DFT results

PbCO3 (space group R32) by WC → volume 15 Å³/atom; vs experimental value: PbCO3 (Pnma): volume = 13.50 Å³/atom (diffraction)
Zr5SSe5Te4 (space group P3m1) by r2SCAN+D3(BJ) → density of states within about 0.4 eV of the Fermi level 0.240 states/eV per atom
rhombohedral V4TiC5 (space group R-3m), +2% isotropic strain within the (0001) plane by GFN1-xTB (tight binding) → volume 9 Å³/atom
rhombohedral Hf2Ti2NbN5 (space group R-3m), +2.4% isotropic strain within the (0001) plane by r2SCAN → lattice constant a 3.191 Å, lattice constant c 37.26 Å, density 9.335 g/cm³, mean distance to the nearest neighbour 2.202 Å, shortest distance from N to its first shell of neighbours 2.146 Å, longest distance from N to its first shell of neighbours 2.272 Å
tetragonal TaNbS8 (space group P422) by LDA → density of states within about 0.2 eV of the Fermi level 0.229 states/eV per atom
hexagonal Xe (space group P63/mmc) by rVV10 → volume 54 Å³/atom
cubic AlLiF6 (space group Fm-3m) by r2SCAN → density 2.407 g/cm³, mean distance to the nearest neighbour 1.798 Å, lattice constant a 7.418 Å, mean distance from the Li site to its 6 nearest neighbours 1.929 Å
MnP-type MoAs (space group Pnma), +1.5% uniaxial strain along [010], other dimensions held by PBEsol → density of states within about 0.2 eV of the Fermi level 0.582 states/eV per atom, energy relative to the unstrained cell 2.819 meV/atom, uniaxial stress, positive in tension 3.617 GPa